First-principles data

1. MnPd<sub>2</sub>PtO<sub>6</sub> [Cmmm, orthorhombic], biaxially strained by +1.5% in the (001) plane: HSE06 volume 11.3 Å³/atom
2. MgZn<sub>5</sub>Te<sub>6</sub> [Pmm2, orthorhombic]: r²SCAN volume 29.4 Å³/atom
3. CaMg<sub>5</sub>Sb<sub>4</sub> [P-3m1, trigonal]: PBEsol shear modulus (Hill average) 21.74 GPa, Young's modulus (Hill average) 55.99 GPa, elastic constant C11 77.82 GPa, elastic constant C12 36.15 GPa, elastic constant C13 23.57 GPa
4. Pb<sub>2</sub>AlTaO<sub>6</sub> [Fm-3m, cubic]: LDA hole mass (harmonic mean over directions) 0.412 m_e
5. WC-type NbN [P-6m2], -2% biaxial strain in the (10-10) plane: mBEEF volume 10.4 Å³/atom [lab value: unstrained NbN (P-6m2): volume = 10.44 Å³/atom (diffraction)]
6. PtPdSi<sub>4</sub> [P4/mmm, tetragonal]: r²SCAN density of states within about 0.2 eV of the Fermi level 0.286 states/eV per atom
7. ZrSi<sub>7</sub> [Fm-3m, cubic]: GAM formation energy -0.54 eV/atom
8. ZrRuAl<sub>2</sub> [F-43m, cubic]: LDA calculated band gap 0.31 eV
9. ZnIn<sub>2</sub>S<sub>2</sub>Se<sub>2</sub> [P1, triclinic]: SCAN+rVV10 volume 25.1 Å³/atom
10. Ga<sub>3</sub>P<sub>2</sub>As [I-4m2, tetragonal], biaxially strained by -1% in the (001) plane: GFN1-xTB (tight binding) (remark: without LO-TO splitting) highest zone-center phonon 333 cm-1
11. LaGa<sub>4</sub> [I4/mmm, tetragonal]: r²SCAN resistivity at 300 K 25.3 μΩ cm
12. Fe<sub>6</sub>Al<sub>3</sub>VSi<sub>2</sub> [Cmmm, orthorhombic]: LDA (remark: doubtful: it includes the strain energy of another functional's geometry) energy of mixing from Fe2AlSi and Fe2AlV in the P4/mmm structure -38.21 meV/atom
13. rhombohedral boron nitride: DD-r²SCANH calculated smallest direct gap 7.230 eV [lab value: BN (hexagonal (h-BN), P63/mmc): smallest direct gap = 6.4 eV (film, 300 K, photocurrent spectroscopy)]
14. Au<sub>2</sub>GeO<sub>3</sub> [Cc, monoclinic]: HSE06 calculated band gap 1.62 eV
15. Hg2Mg3ZnS6 [Cm]: HSE06 calculated band gap 2.04 eV
16. AlB2N3 [I-4m2], at 3 GPa: PET-MAD-S 1.6 (machine-learned potential) volume 7.2 Å³/atom